Task: estimate the DFT-LDA result for Ni4N (P-43m).
Answer: volume 10 Å³ per atom

Task: estimate the DFT (PBEsol) result for In2GaAlS6 (R3) (R3 order with 88% unlike pairs).
Answer: density 4.384 g/cm³, mean distance to the nearest neighbour 2.432 Å, lattice constant a 6.334 Å and lattice constant c 33.92 Å

Task: estimate the PET-OMat-S (machine-learned potential) result for alpha-Bi$_2$Mg$_3$.
Answer: volume 29 Å³ per atom

In the lab, unstrained K2O3Sn (Pnma) shows a volume of 17.66 Å³/atom (diffraction).
Task: estimate the DFT (PBEsol) result for K$_2$O$_3$Sn (Pnma) (+4.5% equibiaxial strain in (100)).
Answer: volume 19 Å³ per atom

Task: estimate the HSE06@PBE result for ordered InSe$_{0.5}$S$_{0.5}$ (Pmn2$_1$) (-1.6% equibiaxial strain in (001)).
Answer: calculated band gap 1.7 eV

Task: estimate the DFT (r2SCAN) result for Pb3Cd2Se5 (C2/m) (-2% biaxial strain in the (001) plane).
Answer: lattice constant a 12.93 Å, lattice constant b 5.944 Å, lattice constant c 9.428 Å, density 7.850 g/cm³, mean distance to the nearest neighbour 2.843 Å and shortest distance from Cd to its first shell of neighbours 2.754 Å

Task: estimate the DFT (PBEsol) result for Cd$_5$MgS$_5$Se (P31m).
Answer: formation energy -0.8 eV per atom

Q: What does DFT (PBE) give for NaO (Immm) (-2.4% equibiaxial strain in (010))?
A: The static dielectric constant is 5.